Computed values

| compound | space group | case | method | incompressibility [GPa] | expt. |
|---|---|---|---|---|---|
| hexagonal La2O3 | P-3m1 | - | HSEsol, Reuss's bound, as under hydrostatic pressure | 123 | bulk modulus 102 GPa (powder, high-pressure X-ray diffraction) |
| CoS2 (cobalt disulphide) | Pa-3 | - | BLYP | 97 | bulk modulus 118.3 GPa (cattierite, single crystal, isothermal, linear P-V fit to 3.6 GPa, static compression) |
| delta-MoN | P63mc | - | vdW-DF-cx | 362 | bulk modulus 345 GPa (powder, synchrotron X-ray diffraction in a diamond anvil cell) |
| beta-brass (CuZn) | - | using the r²SCAN-relaxed structure | RPA | 118 | bulk modulus 116.2 GPa (from measured elastic constants) |
| rhombohedral elemental bismuth | - | - | r²SCAN, Reuss's bound, as under hydrostatic pressure | 25 | bulk modulus 31.5 GPa (298 K, isothermal) |
| Be4B (tetraberyllium boride) | P4/nmm | - | HSE06 | 142 | bulk modulus 123 GPa (298 K, adiabatic) |
| CdSiP2 (cadmium silicon diphosphide) | I-42d | - | rVV10 | 74 | bulk modulus 97 GPa (chalcopyrite) |
| tetragonal zinc(II) fluoride | - | - | optB86b-vdW | 107 | bulk modulus 105.2 GPa (adiabatic) |
| NaCl-type strontium monoxide | - | - | MS2 | 94 | bulk modulus 91.2 GPa |
| MAX-phase Ti2GeC | - | - | BLYP | 138 | bulk modulus 211 GPa (298 K, compression) |
| NaCl-type calcium monotelluride | - | - | r²SCAN+rVV10 | 42 | bulk modulus 41.8 GPa (high-pressure X-ray diffraction) |
| ErVO4 (erbium vanadate) | I4_1/amd | - | rVV10 | 141 | bulk modulus 134 GPa (single crystal, single-crystal XRD in helium) |